DFT results

Formula	Symmetry	Case	expt.	Functional	Remark	Result
HfTa2Si6	C222	(001) surface, 13.3 Å film	-	DFT-LDA	-	workfunction 4.4 eV
TiTaC2	#10	-	-	LDA (VWN)	-	density of electronic states g(E) within roughly 0.4 eV on either side of the Fermi level 0.296 states/eV per atom
MnFe2Si	#225	-	-	GGA-PBE	doubtful: the average over energy may be far from the value at the Fermi level itself, and can even change the other way	density of electronic states g(E) within roughly 0.2 eV on either side of the Fermi level 0.981 states/eV per atom
Pt (platinum)	#225	(1 1 1) surface, 11.4 Å film	work function 5.7 eV (fcc, (111) face)	GGA-PBE	-	workfunction 5.6 eV
MgSiO3	C2/m	(100) surface, 18.8 Å film	-	PBE+D4	-	CBM depth below vacuum 3.3 eV
MnP-type zirconium monotelluride	#62	(1 0 0) surface, 11.1 Å film	-	GGA-PBE	-	average distance from each atom to its closest neighbor 2.910 Å; slab thickness between the outermost nuclei 10.62 Å; minimum nearest-neighbour distance 2.854 Å
NaLiTaNbO6	#146	-	-	DFT-LDA	doubtful: it includes the strain energy of another functional's geometry	formation energy -2.9 eV atom⁻¹
Sb2Se3	Pnma	sheet, 1 layer	-	PBE+D3(BJ)	-	average distance from each atom to its closest neighbor 2.719 Å; z_max − z_min of the atomic positions 6.296 Å; lattice constant a 3.993 Å; b lattice parameter 9.649 Å